Simulation summary

DFT-r2SCAN predicts that BaSrMg₂Ag₂ (Fmm2) has a volume per atom of 30 A^3/atom.
DFT-PBEsol gives Sc₃Se (Cmcm) a volume per atom of 20 A^3/atom.
DFT-PBEsol gives TaNb₂Mo₅C₈ (Pm) a volume per atom of 11 A^3/atom.
DFT-HSE06 gives YNi3Si2 (P6/mmm) (remark: doubtful: the cells may be in different spin or electronic states, so their differences needn't come from the stated change) a volume per atom of 14 A^3/atom.
BEEF-vdW gives 1T-SnSe₂ (P3̄m1) a volume per atom of 30 A^3/atom. As measured, SnSe2 (P-3m1) has a volume of 25.64 Å³/atom (diffraction).
DFT-PBEsol gives Rh₂SnPb₃ (Fmm2) a volume per atom of 21 A^3/atom.
DFT-PBEsol gives V4MoIr5 (P4/mmm) a volume per atom of 14 A^3/atom.
DFT-PBEsol gives MnAuAg (I4mm) a volume per atom of 16 A^3/atom.
DFT-PBEsol gives PtPd5GeSi2 (Amm2) a volume per atom of 14 A^3/atom.
DFT-PBEsol predicts that Cu2PtNiAl4 (P4/mmm) has a volume per atom of 13 A^3/atom.
DFT-PBEsol gives CdZn₂S₃ (Cc) a volume per atom of 21 A^3/atom.
DFT-PBEsol predicts that Ta₄BP (I422) has a volume per atom of 14 A^3/atom.
DFT-PBEsol predicts that Y₄Au₆SiGe (Fmm2) has a volume per atom of 20 A^3/atom.
r²SCAN+rVV10 predicts that Y₆PSe₃S₂ (C2/m) has a volume per atom of 23 A^3/atom.
DFT-r2SCAN predicts that Nb₄InB₂P (P6̄m2) has a volume per atom of 15 A^3/atom.
DFT-PBEsol predicts that PtNi2Ge4 (R-3m) has a volume per atom of 15 A^3/atom.